{"compound": "K₃GdF₆", "space_group": "P2₁/c, No. 14", "method": "DFT (PBEsol)", "highest phonon at Γ with LO-TO splitting [cm⁻¹]": 453}
{"compound": "FeV₂O₄", "space_group": "Fd3̄m, No. 227", "method": "revPBE", "elastic constant C33 [GPa]": 211, "elastic constant C44 [GPa]": 49.3, "elastic constant C66 [GPa]": 49.3}
{"compound": "AlB2-type YB2", "space_group": "P6/mmm", "method": "vdW-DF3-opt2", "lattice constant a [Å]": 3.282, "lattice constant c [Å]": 3.845, "experiment": "a = 3.304, c = 3.846 Å (diffraction)"}
{"compound": "α-NiS", "space_group": "P63/mmc", "method": "LAK", "formation energy [eV per atom]": -0.60, "experiment": "formation enthalpy -92.8 kJ/mol (NiAs type, 298 K)"}
{"compound": "bismuthinite (Bi₂S₃)", "method": "BLYP", "remark": "it relaxed far from the starting structure; the highest polar mode's", "TO phonon at Γ [cm⁻¹]": 284}
{"compound": "NaBH₄", "space_group": "P4₂/nmc, No. 137", "method": "vdW-DF-cx", "volume [Å³ per atom]": 9.1}
{"compound": "LiCaAlF6", "space_group": "P-31c", "method": "SCAN", "lattice constant a [Å]": 4.969, "lattice constant c [Å]": 9.622, "experiment": "a = 5, c = 9.65 Å (single crystal)"}
{"compound": "rock-salt VO", "space_group": "Fm-3m", "method": "revPBE", "volume [Å³ per atom]": 9.8, "experiment": "volume 8.57 Å³/atom (diffraction)"}
{"compound": "orthorhombic TmFeO₃", "method": "B3LYP", "lattice constant a [Å]": 5.584, "lattice constant b [Å]": 7.653, "lattice constant c [Å]": 5.252, "experiment": "a = 5.576, b = 7.584, c = 5.251 Å (diffraction, on the paper's own axes)"}
{"compound": "diamond cubic Si", "space_group": "Fd-3m", "method": "PET-MAD, Reuss's bound at 300 K, on a structure that the potential relaxed and DFT didn't", "bulk modulus [GPa]": 85, "experiment": "bulk modulus 98 GPa (cubic diamond, 298 K)"}
{"compound": "B20 RuGe", "method": "DFT (PBE)", "volume [Å³ per atom]": 14.6}
{"compound": "alpha-Ta₂C", "method": "OFR2", "volume [Å³ per atom]": 13.7, "experiment": "volume 13.77 Å³/atom (293 K, diffraction)"}
{"compound": "Ba2NiWO6", "space_group": "Fm-3m", "method": "r2SCANh", "lattice constant a [Å]": 8.058, "experiment": "a = 8.066 Å (diffraction)"}
{"compound": "Be2SiO4", "space_group": "R-3", "method": "SCAN", "formation energy [eV per atom]": -3.05, "experiment": "formation enthalpy -2149.3 kJ/mol (298.15 K)"}
{"compound": "orthorhombic perovskite SmScO₃", "method": "r2SCANh", "formation energy [eV per atom]": -3.86}
{"compound": "KTP-type RbTiO(AsO₄)", "method": "BLYP", "lattice constant a [Å]": 13.606, "lattice constant b [Å]": 6.843, "lattice constant c [Å]": 11.012, "experiment": "a = 13.218, b = 6.65, c = 10.761 Å (10 K, diffraction, on the paper's own axes)"}
{"compound": "tetragonal FeTe", "space_group": "P4/nmm, No. 129", "method": "B3LYP", "calculated band gap [eV]": 1.64}
{"compound": "InSb₂S₄Cl", "space_group": "C2/m, No. 12", "method": "LAK", "lattice constant a [Å]": 20.515, "lattice constant b [Å]": 3.919, "lattice constant c [Å]": 11.859, "cell angle β [degrees]": 117.86, "experiment": "a = 19.877, b = 3.852, c = 11.484 Å (293 K, X-ray diffraction, on the paper's own axes)"}
{"compound": "Ba₂SmInSe₅", "space_group": "Cmc2₁, No. 36", "method": "DFT (PBEsol)", "formation energy [eV per atom]": -1.64}
{"compound": "cubic V₃Si", "method": "rev-vdW-DF2", "isotropic shear modulus [GPa]": 45.9, "isotropic Young's modulus [GPa]": 128, "isotropic Poisson's ratio": 0.395, "elastic constant C11 [GPa]": 237, "elastic constant C12 [GPa]": 185, "elastic constant C13 [GPa]": 185, "experiment": "Young's modulus 213 GPa (ultrasonic), Poisson's ratio 0.298, C11 233.6 GPa (A15, single crystal, 77 K), C12 151 GPa (single crystal, 77 K, ultrasonic)"}
{"compound": "K₃CdB₅O₁₀", "space_group": "P2₁/c, No. 14", "method": "rev-vdW-DF2", "volume [Å³ per atom]": 13.7, "experiment": "volume 13.75 Å³/atom (296 K, diffraction)"}
{"compound": "Ag₈SiS₆", "space_group": "Pna2₁, No. 33", "method": "r2SCAN+D3", "volume [Å³ per atom]": 19.2, "experiment": "volume 19.59 Å³/atom (diffraction)"}
{"compound": "chalcopyrite ZnGeAs2", "space_group": "I-42d", "method": "r2SCAN+D3", "bulk modulus [GPa]": 73}
{"compound": "(NH₄)₆Sb₄(SO₄)₃F₁₂", "space_group": "P3, No. 143", "method": "HSE06+D3", "calculated band gap [eV]": 5.61}